| formula | space group | case | experimental value | method | remark | result |
|---|---|---|---|---|---|---|
| SiO2 | I41/amd | - | SiO2 (rutile (stishovite), P42/mnm): highest zone-centre phonon 967 cm⁻¹ (Raman scattering) | non-SCC DFTB (tight binding) | without LO-TO splitting | highest phonon wavenumber at q = 0 (without LO–TO splitting) 1028 cm⁻¹ |
| trigonal PbSiCSn | P3m1, #156 | - | - | PET-OMat-S (machine-learned potential) | - | formation enthalpy 0.6 eV/atom |
| tetragonal Al6MoTi | P4/mmm, #123 | - | - | DFT-PBE | - | crystallographic density D_x 4.114 g/cc; mean nearest-neighbor separation 2.697 Å; length of lattice vector a 3.814 Å; cell length c 8.484 Å; mean Mo-site bond distance (CN = 12) 2.807 Å |
| trigonal CdGeN2 | P3m1, #156 | - | - | HSEsol | - | calculated VBM–CBM gap 0.0 eV |
| tetragonal HfBa2Te4 | I4/mmm, #139 | - | - | DFT-PBEsol | doubtful | near-Fermi-level density of states (DOS, window half-width ≈ 0.2 eV) 0.089 states/eV per atom |
| AlBSb2 | Pmma | - | - | DFT (LDA) | doubtful: it relaxed to a cell whose proportions differ from the given one's by over 8% | volume 22 Å^3/atom |
| monoclinic Sn3TiS4Se4 | Cm, #8 | +3% uniaxial strain along [100] | - | SCAN | - | calculated lowest direct bandgap 0.319 eV |
| YPt2Si2 | I4/mmm | - | - | DFT-PBEsol | - | formation enthalpy -1.1 eV/atom |